First-principles data

Q: What does SevenNet-0 (machine-learned potential) give for Bi4AsO4I (C2/m) (-0.75% uniaxial strain along [001])?
A: The volume is 20.5 Å³ per atom.

Q: What does r²SCAN give for an atomically thin sheet of ordered Ga0.5Al0.5Te (under an in-plane biaxial strain of -0.8%) (remark: doubtful)?
A: The ionization energy is 5.66 eV.

Q: What does PBEsol+D3(BJ) give for zinc-blende aluminium phosphide (F-43m) ((001) plane strained biaxially by +1.6%, remaining dimensions unchanged)?
A: The hole mass (harmonic mean over directions) is 0.404 m_e, the energy relative to the unstrained cell is 6.104 meV/atom and the mean in-plane stress, positive in tension is 3.039 GPa.

When CdTiO3 (Pnma) is measured, the density is 6.5 g/cm³ (orthorhombic, 298 K) and a = 5.421, b = 7.618, c = 5.305 Å (X-ray diffraction, on the paper's own axes).
Task: estimate the GGA-PBEsol result for cadmium titanium oxide (Pnma).
Answer: density 6.324 g/cm³, mean distance to the nearest neighbour 2.021 Å, lattice constant a 5.420 Å, lattice constant b 7.618 Å, lattice constant c 5.298 Å and shortest distance from Cd to another atom 2.249 Å

Q: What does GGA-PBE give for AgAlZr2O6 (P4/mmm) (on the lattice of AgAlTi2O6) (remark: doubtful: the average over energy may be far from the value at the Fermi level itself, and can even change the other way)?
A: The density of states within about 0.2 eV of the Fermi level is 0.163 states/eV per atom.

Q: What does r2SCAN+rVV10 give for ZnCd2Hg3S3Te3 (Cm)?
A: The formation energy is -0.39 eV per atom.

Q: What does PET-OMat-S (machine-learned potential) give for MnCo3 (Pm-3m)?
A: The shear modulus (Hill average) is 143.6 GPa, the Young's modulus (Hill average) is 299.4 GPa, the elastic constant C11 is 221.7 GPa, the elastic constant C12 is 52.69 GPa, the elastic constant C44 is 204.9 GPa and the Poisson's ratio (Hill average) is 0.042.

Task: estimate the SevenNet-0 (machine-learned potential) result for KSrFe4As4 (C2/m) (uniaxial strain ε = -0.5% along [001]).
Answer: energy relative to the unstrained cell 0.109 meV/atom and uniaxial stress, positive in tension -0.372 GPa

Q: What does vdW-DF-C09 give for silver ferrite (Cmcm) (+3% [100] uniaxial strain, lateral dimensions fixed)?
A: The largest spin moment on one atom is 3.825 μB.

Task: estimate the GGA-PBE result for an atomically thin sheet of TiSnSe4 (under an in-plane biaxial strain of -0.75%).
Answer: mean distance to the nearest neighbour 2.609 Å, height between the outermost atoms 3.187 Å, shortest distance from Sn to its first shell of neighbours 2.718 Å and longest distance from Sn to its first shell of neighbours 2.764 Å

Task: estimate the PET-OMat-S (machine-learned potential) result for CsNbWO6 (Imma) ((100) in-plane biaxial strain of +3%).
Answer: energy relative to the unstrained cell 22.50 meV/atom and mean in-plane stress, positive in tension 7.125 GPa

Task: estimate the r2SCAN+rVV10 result for ZnGeO2 (P4mm) (on the lattice of SnGeO2) (remark: doubtful).
Answer: hole mass (harmonic mean over directions) 0.975 m_e

Measurements on unstrained Mg2SiO4 (Pnma) find a volume of 10.34 Å³/atom (296 K, diffraction).
Q: What does SevenNet-0 (machine-learned potential) give for forsterite (magnesium orthosilicate) (Pnma) (uniaxial strain ε = +0.8% along [100])?
A: The volume is 10.8 Å³ per atom.

Task: estimate the TPSS result for B2 ScRu (Pm-3m) (at 6 GPa).
Answer: density of states within about 0.2 eV of the Fermi level 0.826 states/eV per atom and mean Fermi velocity 5.585 10⁵ m/s

Q: What does GGA-PBEsol give for ordered Mg0.25Zn0.75O (Pm) ([001]–[100] shear strain: +0.75%)?
A: The energy relative to the unstrained cell is 0.081 meV/atom and the shear stress is 0.286 GPa.

Q: What does GGA-PBE give for Ni6GeSi (P4/mmm) (-2% biaxial strain in the (001) plane) (remark: doubtful)?
A: The density of states within about 0.2 eV of the Fermi level is 0.470 states/eV per atom.

Task: estimate the rev-vdW-DF2 result for ZnSnS2 (P-6m2) (at 0.5 GPa).
Answer: calculated smallest direct gap 0.428 eV

Q: What does rev-vdW-DF2 give for TiW2S3Se3 (P3m1)?
A: The density is 7.141 g/cm³, the mean distance to the nearest neighbour is 2.465 Å, the lattice constant a is 3.320 Å, the lattice constant c is 18.24 Å and the mean distance from the W site to its 6 nearest neighbours is 2.502 Å.

Task: estimate the DFT-LDA result for LiMnNbO4 (Imma) (remark: not the ground state).
Answer: volume 10.8 Å³ per atom

Q: What does optB88-vdW give for Sb2Sr2ZnFe2O8 (I4/mmm) (remark: doubtful: the average over energy may be far from the value at the Fermi level itself, and can even change the other way)?
A: The density of states within about 0.4 eV of the Fermi level is 0.305 states/eV per atom and the spin polarisation near the Fermi level is -47.36 %.

In experiments on HfSiO4 (amorphous), the band gap is 6.0 eV.
Task: estimate the WC result for hafnium orthosilicate (Cmmm).
Answer: calculated band gap 1.77 eV

Q: What does GGA-PBE give for ordered SnS1.5Te0.5 (R-3m) (remark: doubtful: so small a gap may close between the k-points)?
A: The calculated band gap is 0.08 eV.

Task: estimate the LDA (VWN) result for CrHfN2 (P4/mmm).
Answer: density of states within about 0.2 eV of the Fermi level 0.361 states/eV per atom, mean Fermi velocity 5.645 10⁵ m/s, spin polarisation near the Fermi level 15.91 % and largest spin moment on one atom 2.508 μB

Q: What does TPSS give for TcN (P63/mmc)?
A: The calculated band gap is 0.00 eV.